Q: What does optB88-vdW give for SrAgBi [P63/mmc]?
A: The volume is 30.4 Å³/atom.
As measured, SrAgBi (P63/mmc) has a volume of 29.10 Å³/atom (diffraction).

Task: estimate the GFN1-xTB (tight binding) result for SnGeSi [P-3m1] (+1.5% biaxial strain in the (0001) plane).
Answer: volume 26.5 Å³/atom

Q: What does HISS give for In<sub>4</sub>NPAs<sub>2</sub> [R3m] (-1% uniaxial strain along [1-100])?
A: The volume is 23.7 Å³/atom.

Task: estimate the PET-OMat-S (machine-learned potential) result for Au1 Mg1 N1 Ni2 [P4/mmm, tetragonal].
Answer: volume 12.3 Å³/atom